DFT results

When Na3NbO4 in I-42m is calculated with r2SCAN, the electronic permittivity is 2.55, the lowest optical vibration is 152 cm⁻¹, the highest vibration at Γ, with the longitudinal shift is 816 cm⁻¹ and the polar coupling factor 1/ε∞ − 1/ε0 is 0.185. When PbSnCl<sub>4</sub> in P2<sub>1</sub>/m, #11 is calculated with r2SCAN, the electronic permittivity is 4.80. We ran r2SCAN on SnS2 in Pnnm and found that its electronic permittivity is 10.20. Experimentally, SnS2 (P-3m1) has an electronic permittivity of 5.7 (along c). We ran r2SCAN on defect chalcopyrite HgGa<sub>2</sub>Te<sub>4</sub> in I-4, #82 and found that its electronic permittivity is 10.03. When Pr<sub>4</sub>O<sub>5</sub>Se in Cm, #8 is calculated with r2SCAN, the electronic permittivity is 4.76, the lowest optical vibration at Γ is 59 cm⁻¹, the highest vibration at Γ, with the longitudinal shift is 545 cm⁻¹ and the mean frequency of the polar vibrations is 89 cm⁻¹. We ran r2SCAN on TiOF<sub>2</sub> in Pm, #6 and found that its electronic permittivity is 3.43, its lowest optical vibration is 98 cm⁻¹, its highest vibration at Γ, with the longitudinal shift is 1032 cm⁻¹, its largest principal refractive index is 2.10 and its largest principal Born charge of Ti is 8.36 e. We ran r2SCAN on Sr2GaNbO6 in I4/m and found that its electronic permittivity is 4.40, its lowest optical vibration at Γ is 20 cm⁻¹, its highest vibration at Γ, with the longitudinal shift is 835 cm⁻¹ and its mean frequency of the polar vibrations is 189 cm⁻¹. We ran r2SCAN on KNbB2O6 in Cm and found that its electronic permittivity is 3.09, its lowest optical vibration is 40 cm⁻¹, its highest vibration at Γ, with the longitudinal shift is 1508 cm⁻¹, its total width of the hyperbolic ranges is 781 cm⁻¹ and its lowest polar vibration is 40 cm⁻¹.